Simulation summary

With DFT-r2SCAN, we obtain for LaCl3 (lanthanum chloride) (space group Pnma, No. 62) a density of 3.90 g/cm³, an energy above competing phases of 42 meV/atom and a cohesive energy of 4.71 eV/atom. Experiment gives LaCl3 (P63/m) a density of 3.84 g/cm³ (anhydrous, given as relative density) and a cohesive energy of 4.84 eV per atom (heats of formation).

Calculations on rock-salt europium sulfide with r2SCAN+D3 yield a net moment of 3.5 μB per atom. In experiments on it, the saturation moment per atom is 3.5 μB (powder, SQUID magnetometry).

Calculations on half-Heusler ScRhTe with DFT-r2SCAN yield an energy to give off solid Te of 1.44 eV per atom.

Calculations on Mn2MoF7 (space group C2, No. 5) with DFT-r2SCAN yield an energy of formation of -2.7 eV per atom.

Calculations on LaNi2Ge2 (space group P4/nmm, No. 129) with DFT-r2SCAN yield a volume of 17 Å³ per atom.

Calculations on NpCo2Si2 (space group I4/mmm) with DFT-r2SCAN yield a volume of 15 Å³ per atom.

With DFT-PBE, we obtain for Ca2MnAlO5 (space group Ima2) a largest atomic moment of 2.97 μB, a magnetisation of 0.00 T and a lead of parallel spins over the best other order of -23 meV per magnetic atom.

Calculations on Tl2HgTiTe4 (space group I-42m, No. 121) with DFT-HSE06 yield a computed least direct gap of 1.57 eV.